First-principles data

According to r2SCAN+rVV10, Ba4As3 (I-43d) has a largest atomic magnetic moment of 0.08 μ_B, a spontaneous magnetization of 0.02 T and an abs((N_↑ − N_↓)/(N_↑ + N_↓)) at EF of 20 %.
According to r2SCAN, MnPt5Sb (P4/mmm) has a largest atomic magnetic moment of 4.16 μ_B, a spontaneous magnetization of 0.46 T, an abs((N_↑ − N_↓)/(N_↑ + N_↓)) at EF of 19 % and an energetic preference for ferromagnetism over the lowest-lying alternative ordering of 21 meV per magnetic atom.
At the HSE06 level, Cs24Cr7WO28 (P1) (remark: the magnetic order is undecided) shows a largest atomic magnetic moment of 2.10 μ_B, a spontaneous magnetization of 0.02 T and an energetic preference for ferromagnetism over the lowest-lying alternative ordering of -18.1 meV per magnetic atom.
At the r2SCAN level, V2In (I4/mmm) shows a largest atomic magnetic moment of 1.38 μ_B, a spontaneous magnetization of 0.00 T, an abs((N_↑ − N_↓)/(N_↑ + N_↓)) at EF of 0.00 % and an energetic preference for ferromagnetism over the lowest-lying alternative ordering of -19 meV per magnetic atom.
At the HSE06 level, GdInO3 (P63cm) (remark: the magnetic order is undecided) shows a largest atomic magnetic moment of 6.89 μ_B, a spontaneous magnetization of 0.38 T and an energetic preference for ferromagnetism over the lowest-lying alternative ordering of -2 meV per magnetic atom.
According to r2SCAN, FeSm₂BaTe₅ (I4/mcm) (remark: 4f moments left out) has a largest atomic magnetic moment of 3.24 μ_B, a spontaneous magnetization of 0.00 T and an energetic preference for ferromagnetism over the lowest-lying alternative ordering of -15 meV per magnetic atom.
According to HSE06, IrFeO₄ (I4₁md) has a largest atomic magnetic moment of 3.96 μ_B and a spontaneous magnetization of 0.00 T.
According to r2SCAN+rVV10, AuRb₄S (R3̄m) (remark: the magnetic order is undecided) has a largest atomic magnetic moment of 0.06 μ_B, a spontaneous magnetization of 0.04 T and an abs((N_↑ − N_↓)/(N_↑ + N_↓)) at EF of 37 %.
According to r2SCAN, DyMnO3 (P63cm) (remark: 4f moments left out; the magnetic order is undecided) has a largest atomic magnetic moment of 3.17 μ_B, a spontaneous magnetization of 0.25 T and an energetic preference for ferromagnetism over the lowest-lying alternative ordering of -41 meV per magnetic atom.
According to r2SCAN, KNaGdTaO5 (P4/nmm) (remark: the magnetic order is undecided) has a largest atomic magnetic moment of 6.90 μ_B, a spontaneous magnetization of 0.62 T and an energetic preference for ferromagnetism over the lowest-lying alternative ordering of 0.0 meV per magnetic atom.
According to r2SCAN+rVV10, GaPdBa₂ (R3m) (remark: the magnetic order is undecided) has a largest atomic magnetic moment of 0.07 μ_B, a spontaneous magnetization of 0.06 T and an abs((N_↑ − N_↓)/(N_↑ + N_↓)) at EF of 43 %.
According to r2SCAN, SrN2 (I4/mmm) has a largest atomic magnetic moment of 0.27 μ_B, a spontaneous magnetization of 0.00 T, an abs((N_↑ − N_↓)/(N_↑ + N_↓)) at EF of 0.00 % and an energetic preference for ferromagnetism over the lowest-lying alternative ordering of -65 meV per magnetic atom.
According to r2SCAN+rVV10, Rh₂SrSb₂ (P4/nmm) (remark: the magnetic order is undecided) has a largest atomic magnetic moment of 0.31 μ_B, a spontaneous magnetization of 0.00 T, an abs((N_↑ − N_↓)/(N_↑ + N_↓)) at EF of 0.00 % and an energetic preference for ferromagnetism over the lowest-lying alternative ordering of -1 meV per magnetic atom.
At the r2SCAN+U level, Ni₃K₂F₈ (R3̄m) (remark: the magnetic order is undecided) shows a largest atomic magnetic moment of 1.75 μ_B, a spontaneous magnetization of 0.36 T and an energetic preference for ferromagnetism over the lowest-lying alternative ordering of 0.0 meV per magnetic atom.
At the r2SCAN level, Sn₈Fe₇MgCu₁₆Se₃₂ (I4̄2m) shows a largest atomic magnetic moment of 3.29 μ_B, a spontaneous magnetization of 0.00 T and an energetic preference for ferromagnetism over the lowest-lying alternative ordering of -20 meV per magnetic atom.
According to r2SCAN, MnCaGe₂O₆ (C2/c) has a largest atomic magnetic moment of 4.16 μ_B, a spontaneous magnetization of 0.00 T and an energetic preference for ferromagnetism over the lowest-lying alternative ordering of -14 meV per magnetic atom. As measured, MnCaGe2O6 (C2/c) has an ordered moment of 4.17 μB (for Mn, 2 K, neutron powder diffraction).
At the r2SCAN level, CaMn3V4O12 (Im-3) shows a largest atomic magnetic moment of 3.54 μ_B, a spontaneous magnetization of 1.10 T, an abs((N_↑ − N_↓)/(N_↑ + N_↓)) at EF of 100 % and an energetic preference for ferromagnetism over the lowest-lying alternative ordering of 15 meV per magnetic atom.
According to r2SCAN, IrAlO₄ (Cmmm) has a largest atomic magnetic moment of 0.67 μ_B, a spontaneous magnetization of 0.00 T, an abs((N_↑ − N_↓)/(N_↑ + N_↓)) at EF of 0.00 % and an energetic preference for ferromagnetism over the lowest-lying alternative ordering of -84 meV per magnetic atom.
According to r2SCAN+U, V₂LuO₆ (P1̄) has a largest atomic magnetic moment of 0.70 μ_B and a spontaneous magnetization of 0.00 T.
According to r2SCAN+rVV10, NbRuO₄ (I4₁md) has a largest atomic magnetic moment of 0.59 μ_B, a spontaneous magnetization of 0.18 T, an abs((N_↑ − N_↓)/(N_↑ + N_↓)) at EF of 99 % and an energetic preference for ferromagnetism over the lowest-lying alternative ordering of 4 meV per magnetic atom.
At the PBEsol level, SrNi3 (R-3m) shows a largest atomic magnetic moment of 0.39 μ_B, a spontaneous magnetization of 0.15 T, an abs((N_↑ − N_↓)/(N_↑ + N_↓)) at EF of 43 % and an energetic preference for ferromagnetism over the lowest-lying alternative ordering of 8 meV per magnetic atom.
At the r2SCAN level, BiMoO4 (P21/c) shows a largest atomic magnetic moment of 0.43 μ_B, a spontaneous magnetization of 0.14 T and an energetic preference for ferromagnetism over the lowest-lying alternative ordering of 1.2 meV per magnetic atom.
According to r2SCAN+rVV10, MnNdSi₂ (Cmcm) (remark: 4f moments left out) has a largest atomic magnetic moment of 3.17 μ_B, a spontaneous magnetization of 0.00 T, an abs((N_↑ − N_↓)/(N_↑ + N_↓)) at EF of 0.00 % and an energetic preference for ferromagnetism over the lowest-lying alternative ordering of -55 meV per magnetic atom. In experiments on it, the ordered moment is 2.29 μB (for Mn, 2 K, neutron powder diffraction) and the saturation moment per atom is 1.025 μB (powder, 4.2 K, magnetisation extrapolated to infinite field).
According to r2SCAN+U, SnCrSbO₆ (P4₂nm) has a largest atomic magnetic moment of 2.45 μ_B, a spontaneous magnetization of 0.00 T and an energetic preference for ferromagnetism over the lowest-lying alternative ordering of -1 meV per magnetic atom.